Simulation summary

Calculations on a slab cut parallel to the (10-10) plane of Y3NiIn5 (slab thickness of about 13 Å, indexed in the ordered cell, In atoms nearest the surface replaced with Cd) with r2SCAN yield a calculated band gap of 0.00 eV. Calculations on Y substituting for Zr (11-fold site) in Zr6Bi2As in P31m (1 in 18) with HSE06 yield a density of states within about 0.4 eV of the Fermi level of 0.566 states/eV per atom. Calculations on a lithium dopant on a gold site in Co2AuSi4 in R-3m (on 1 of 4 sublattice sites) with PBEsol yield a substitution energy of 0.33 eV. Calculations on the (100) facet of ScV2 in I4/mmm (d_slab = 7.9 Å) with rev-vdW-DF2 yield a work function of 3.40 eV. With SCAN, we obtain for the (0001) facet of hexagonal YH3O3 (d_slab = 7.0 Å) an electron affinity of 1.12 eV. Calculations on In2GaTeSe2 in Cm with PET-OMat-S+D3(BJ) (machine-learned potential) yield a volume of 29.6 Å³/atom. In the lab, bulk Cu2SiS3 (Cc) shows a band gap of 2.56 eV (powder). Calculations on the (010) facet of monoclinic Cu2SiS3 in Cc (d_slab = 5.5 Å) with HSEsol yield a calculated band gap of 0.48 eV. With PBEsol, we obtain for NaAlSn2O6 in R3 a mean electronic relative permittivity of 4.130 and a long-wavelength refractive index (mean over directions) of 2.032. Calculations on the (100) facet of MgPdGa in Pnma (d_slab = 11.6 Å) with HSE06 yield a work function of 3.72 eV. Calculations on TaRu3 in P6_3/mmc with PBEsol yield a density of states within about 0.4 eV of the Fermi level of 1.129 states/eV per atom. With r2SCAN, we obtain for a zinc dopant on a gold site in BaAuCu in P-6m2 (on 1 of 8 sublattice sites) (remark: doubtful) a density of states within about 0.4 eV of the Fermi level of 0.427 states/eV per atom. Calculations on a platinum dopant on a gallium site in α-Ga2O3 (on 1 of 16 sublattice sites) with r2SCAN+rVV10 yield a net spin moment of the cell of 1 μB and a largest spin moment on one atom of 0.611 μB.